formula & space group & system & functional & remark & calculated bandgap [eV] & experiment \\
\hline
InSb$_2$Se & P$\bar{1}$ & - & r²SCAN & - & 0.93 & - \\
Ni$_{10}$HgAu & C2/m & [010], [100] shear strain component = +6.75% & HSE & doubtful: the cell isn't fully relaxed & 0.00 & - \\
InGaSc5Sb7 & R3m & on the lattice of InGaAl5Sb7 & HSE & - & 1.02 & - \\
Zr$_2$Nb$_2$C$_3$ & C2/m & - & HSE & - & 0.00 & - \\
Ba$_3$N & Cmme & - & HSE & - & 0.00 & Ba3N (P63/mcm): band gap 0 eV (metallic, no gap) \\
Mn$_2$CuAu$_3$ & Cmmm & [001], [100] shear strain component = +1.2% & PBEsol+DMFT & - & 0.00 & - \\
Fe$_3$Pt$_2$Ni & C2/m & external pressure of 6 GPa & PBEsol+DMFT & - & 0.00 & - \\
In2Ga2SnO8 & C2/m & - & evGW0@r2SCAN & - & 3.29 & - \\
CuSO$_4$ & C2/c & - & HSE & - & 3.64 & - \\
InGaSe$_2$ & R$\bar{3}$m & - & HISS & - & 0.00 & - \\
ZnS & P6$_3$mc & uniaxial strain ∥ [1$\bar{1}$00]: +2.25%, transverse dimensions constant & SOGGA11 & - & 2.02 & unstrained ZnS (cubic, F-43m): band gap 3.67 eV (298 K) \\
Pb$_4$S$_3$Te & C2/m & uniaxially strained by +1.5% along [100] & revM06 & - & 2.14 & - \\
Rb$_2$AuTlF$_6$ & Fm$\bar{3}$m & - & vdW-DF2 & - & 0.00 & - \\
Hf$_5$Os$_4$Co & P4/mmm & +1.5% equibiaxial strain in (001) & HSEsol & - & 0.00 & - \\
BaYFeNiO$_5$ & P4mm & - & N12-SX & doubtful & 0.00 & - \\
Fe$_8$S$_4$TeSe$_3$ & I4mm & - & mBEEF & - & 0.00 & - \\